First-principles data

We ran r2SCAN+rVV10 on NdSb3Te6 (space group R3m) and found that its enthalpy of formation is -0.50 eV atom⁻¹.

We ran r2SCAN meta-GGA on GaNaP (space group P3̄m1, no. 164) and found that its bulk modulus K is 25 GPa.

We ran HSE06 fit to orders on spiroffite-type Co₂Te₃O₈ (transition: Néel) and found that its Néel temperature in the mean-field approximation from a fit to HSE06 energies of magnetic configurations is 49 K, its Weiss temperature θ from exchange constants fitted to HSE06 spin-configuration energies is -56 K, its magnon band width W_mag (HSE06 fit to spin configurations) is 8 meV and its magnon velocity from HSE06 energy mapping is 3.6 km s⁻¹.

We ran r2SCAN+rVV10 on SnInAs (space group Imm2, no. 44) and found that its enthalpy of formation is -0.18 eV atom⁻¹.

We ran DFT (PBEsol) on Co₂AsO₄Cl (space group P2₁/m, no. 11) and found that its largest local moment is 2.34 Bohr magnetons, its saturation magnetization is 0.00 T and its lowest energy among non-FM spin configurations, referenced to FM is -41 meV per magnetic atom.

When the (112) surface of ZnNbTi₂ (space group I4/mmm, no. 139) is calculated with r2SCAN meta-GGA, the surface energy per unit area is 2.00 J m-2.

Measurements on SiP2O7 (P21/c) find a density of 3.046 g/cm³ (AIII, monoclinic, single crystal, X-ray density, X-ray diffraction). We ran derived from the RPA on the volume (on r2SCAN's orbitals) on SiP₂O₇ (space group P2₁/c, no. 14) and found that its density calculated in the random-phase approximation is 3.562 g cm⁻³.

When the (041) surface of ZnZr₂C (space group Cmcm, no. 63) is calculated with r2SCAN meta-GGA, the E_vac − EF is 3.84 eV.

Experimentally, Al2Fe3Si3 (P-1) has a band gap of 0.18 eV (polycrystal, Arrhenius plot of resistivity). We ran PBEsol+DMFT at 600 K with a fixed double counting, paramagnetic on Al₂Fe₃Si₃ (space group P1̄, no. 2) and found that its DMFT spectral gap in the paramagnetic state is 0.2 eV, its largest DMFT instantaneous local moment m_inst along the spin quantisation axis is 1.62 Bohr magnetons and its maximum single-axis long-lived local moment of the paramagnetic phase from DMFT is 0.09 Bohr magnetons.

We ran r2SCAN meta-GGA on Ca₃PCl₃ (space group Pm3̄m, no. 221) and found that its G-modulus is 30 GPa and its Young's modulus is 73 GPa.

When Mn5Ga (space group Cmmm) is calculated with r2SCAN with spin-orbit coupling in second variation, the orbital magnetic moment of the most magnetic atom (r2SCAN) is 0.002 Bohr magnetons.

We ran HSE06 hybrid DFT on SrP (space group P6̄2m, no. 189) and found that its calculated minimum direct energy gap is 1.86 eV.

When Be₂MgN₂ (space group P3̄m1, no. 164) is calculated with HSE06 hybrid DFT, the calculated minimum direct energy gap is 6.56 eV.

We ran r2SCAN meta-GGA on In₄GeSb₂Te (space group I4̄2m, no. 121) and found that its average volume per atom is 34.0 A^3/atom.

We ran r2SCAN meta-GGA on WTa₃Ti₂ (space group P1̄, no. 2) and found that its G-modulus is 68 GPa and its Young's modulus is 182 GPa.

We ran r2SCAN meta-GGA on VSnCu₁₂As₂S₁₆ (space group I4̄2m, no. 121) and found that its enthalpy of formation is -0.40 eV atom⁻¹.

When FeCo₂Si (space group Fm3̄m, no. 225) (u: 6.2, double counting: fixed, bands: r2scan, kelvin: 600) is calculated with r2SCAN+DMFT at 600 K with U = 6.2 eV and a fixed double counting, the magnetic-ion PDOS normalized to the total DOS at the poorer DMFT gap edge (0 when the gap is absent or determined by a wide band) is 0.00 %.

We ran a photovoltaic cell's simulation (drift-diffusion, with G0W0's gap and AMSET on r2SCAN's bands) on SrNaAsS₄ (space group Ama2, no. 40) (light: 405, lifetime: 1, gap: G0W0, bands: semilocal) and found that its ηPV (405 nm laser illumination) is 0.00 %.

We ran r2SCAN meta-GGA on Ni₄BiO₈ (space group R3̄m, no. 166) and found that its average volume per atom is 12.2 A^3/atom.

We ran derived from the RPA on the spins' coupling (on r2SCAN+U's orbitals) on CrMgF₆ (space group R3̄, no. 148) (remark: too small to rank the orders) and found that its ΔE_RPA = E(FM) − E(lowest antiparallel order) is 2 meV per magnetic atom.

We ran r2SCAN+rVV10 on ordered Sr₀.₅Ca₀.₅P (space group P6̄2m, no. 189) and found that its net spin moment is 0.00 μB/atom.

We ran r2SCAN meta-GGA on V₂SiC (space group P6₃/mmc, no. 194) and found that its net spin moment is 0.00 μB/atom.

We ran diffusion Monte Carlo on cohesion (with LDA's fixed nodes) on NaSb₃O₄I₂ (space group Amm2, no. 38) and found that its DMC cohesive energy is 3.50 eV atom⁻¹.

In experiments on CaMgC2O6 (R-3), the density is 2.8 g/cm³ (dolomite, specific gravity). We ran r2SCAN+rVV10 on dolomite CaMgC₂O₆ (space group R3̄, no. 148) and found that its volumetric mass density is 2.91 g cm⁻³ and its cohesive energy of the solid is 6.03 eV atom⁻¹.